Simulation summary

With PET-OMat-S (machine-learned potential), we obtain for the (100) face of silver copper sulfide AgCuS in Cmcm, no. 63 (5.8 Å thick film) a surface energy of 0.21 J/m2.
With EAM (force field), we obtain for the (0001) surface of hcp Ag in P63/mmc (9.5 Å film) a surface energy of 0.62 J/m2. In the lab, Ag (Fm-3m) shows a mean surface energy of 1.13 J/m² (solid-vapor interface).
With DFT-r2SCAN, we obtain for the (11-20) face of In$_2$GaP$_2$Sb in P3m1, no. 156 (6.4 Å thick film) (remark: doubtful: it includes the strain energy of another functional's geometry) a surface energy of 0.53 J/m2.
Calculations on Al$_\text{Si}$ in SiGe in P-6m2, no. 187 (2.78% Al-doped, under +0.8% (0001) epitaxial strain) with DFT-r2SCAN yield a lattice constant a of 3.938 Å, a lattice constant c of 6.454 Å, a mean distance from the doped site to its 4 nearest neighbours of 2.446 Å and a change in volume per atom of 0.186 %.
With r²SCAN+rVV10, we obtain for a sheet of 1T-Sc2CCl2 in P-3m1 (3 layers) a mean distance to the nearest neighbour of 2.431 Å, a height between the outermost atoms of 23.54 Å and a mean spacing of the layers of 8.879 Å.
Calculations on the (11-20) face of CuPt-ordered InGaP$_2$ (6.1 Å thick film) with PBE0@PBE yield a calculated smallest direct gap of 2.097 eV. As measured, bulk Ga0.5In0.5P (CuPt-ordered, R3m) has a band gap of 1.85 eV (298 K, ordered alloy, smallest gap observed).
With AM05, we obtain for the (110) face of chalcopyrite AgGaSe$_2$ in I-42d, no. 122 (4.3 Å thick film) a calculated band gap of 2.29 eV. When bulk AgGaSe2 (I-42d) is measured, the band gap is 1.76 eV (powder, room-temperature reflectance).
Calculations on the (010) face of titanium boride TiB in Pnma, no. 62 (4.6 Å thick film) with DFT-PBEsol yield a surface energy of 3.45 J/m2.
With DFT-PBEsol, we obtain for W a density of states within about 0.2 eV of the Fermi level of 0.449 states/eV per atom and a mean Fermi velocity of 8.250 10⁵ m/s.
With r²SCAN+D3(BJ), we obtain for Th$_2$SeS$_5$ in Pm, no. 6 (remark: doubtful) a mean electron effective mass of 0.57 m_e.
With DFT-PBE, we obtain for the (001) surface of FeB in Cmcm (7.4 Å film) a work function of 4.79 eV. As measured, FeB (Pnma) has a work function of 3.6 eV.
With DFT (LDA), we obtain for the (010) surface of HgP4 in P21/c (10.4 Å film) an ionization energy of 5.12 eV.
Calculations on neutral V$_\text{Zn}$ in a sheet of zinc indium sulfide ZnIn$_2$S$_4$ (calculated in a cell of 28 atoms) with HSEsol (remark: doubtful) yield an ionization energy of 7.38 eV.
Calculations on Ga$_\text{Si}$ in GeSiO$_4$ in P2$_1$, no. 4 (1 in every 4 substituted) with DFT-PBE yield a lattice constant a of 5.144 Å, a lattice constant b of 5.179 Å, a lattice constant c of 7.201 Å, a mean distance from the doped site to its 4 nearest neighbours of 1.838 Å and a change in volume per atom of 3.347 %.
Calculations on BSb in F-43m, no. 216 with PET-OMAD-S (machine-learned potential) yield a longitudinal speed of sound in a polycrystal of 5.593 km/s, a transverse speed of sound in a polycrystal of 3.382 km/s and an elastic Debye temperature of 426.2 K.
With rev-vdW-DF2, we obtain for Al$_\text{Sn}$ (site 1 of 3) in copper tin oxide CuSn$_3$O$_4$ in P4mm, no. 99 (16.7% Al-doped) a density of states within about 0.4 eV of the Fermi level of 0.129 states/eV per atom.
Calculations on C14 TiMn$_2$ with DFT-PBEsol yield a lattice constant a of 4.674 Å and a lattice constant c of 7.722 Å. When it is measured, a = 4.832, c = 7.93 Å (C14).
Calculations on a nanosheet of Ga$_2$SeS in C2/m, no. 12 (1-layer slab) with PBE+D3(BJ) yield an electron affinity of 3.83 eV.
With DFT-PBEsol, we obtain for the (010) surface of Cs2Rb in Fmmm (7.5 Å film) (remark: doubtful) a density of states within about 0.2 eV of the Fermi level of 1.173 states/eV per atom.
With DFT-PBE, we obtain for the (001) face of karrooite (MgTi$_2$O$_5$) in Cmcm, no. 63 (15.2 Å thick film) an electron affinity of 3.94 eV.
Calculations on the (010) face of tantalum niobium phosphide Ta$_2$NbP$_3$ in Amm2, no. 38 (9.9 Å thick film) with PET-OMAD-S (machine-learned potential) (remark: doubtful: the cells may differ in a second way, such as a distortion that only some of them made, so their differences needn't come from the stated change) yield a surface energy of 2.51 J/m2.
Calculations on the (010) face of titanium niobium silicide TiNbSi$_4$ in Amm2, no. 38 (5.3 Å thick film) with MACE-MPA-0 (machine-learned potential) yield a surface energy of 2.07 J/m2.
Calculations on SnGeSe$_4$ in P2/m, no. 10 with PBE+D3(BJ) yield a lattice constant a of 5.921 Å, a lattice constant b of 3.726 Å, a lattice constant c of 6.473 Å, a density of 5.899 g/cm³, a mean distance to the nearest neighbour of 2.622 Å and a β of the conventional cell of 90.05 °.
With PBE+D3, we obtain for the (11-20) face of indium aluminum nitride InAl$_2$N$_3$ in P3m1, no. 156 (4.9 Å thick film) an ionization energy of 4.90 eV.
Calculations on the (010) face of titanium iridium oxide TiIrO$_4$ in Cmmm, no. 65 (13.0 Å thick film) with DFT (LDA) (remark: doubtful: it includes the strain energy of another functional's geometry) yield a surface energy of 1.27 J/m2.
With DFT-PBEsol, we obtain for the (100) face of indium silver telluride InAgTe$_2$ in P-42$_1$m, no. 113 (14.7 Å thick film) an electron affinity of 4.34 eV.
With PBE+D3(BJ), we obtain for the (11-20) face of cadmium mercury telluride CdHgTe$_2$ in P3m1, no. 156 (4.6 Å thick film) a calculated band gap of 2.31 eV.
With DFT-PBE, we obtain for Sr2SnRuO6 in I4/m (remark: not the ground state) a net magnetic moment of 0.20 μB/atom.
Calculations on Ge$_\text{P}$ (site 5 of 6) in InGa$_3$AlBP$_6$ in P1, no. 1 (1 in every 24 substituted) with DFT-r2SCAN yield a lattice constant a of 5.438 Å, a lattice constant b of 6.550 Å, a lattice constant c of 7.555 Å, a mean distance from the doped site to its 4 nearest neighbours of 2.423 Å and a change in volume per atom of 0.456 %.
With r²SCAN+rVV10, we obtain for the tungsten molybdenum telluride WMoTe$_4$ in P2$_1$/m, no. 11 a density of states within about 0.4 eV of the Fermi level of 0.290 states/eV per atom.
With DFT-PBE, we obtain for the (11-20) face of tin silicide SnSi$_3$ in P3m1, no. 156 (6.0-Å-thick slab passivated with hydrogen) a calculated band gap of 2.18 eV.
Calculations on a sheet of CrOCl in Pmmn (2 layers) with DFT-PBE yield an ionization energy of 5.71 eV.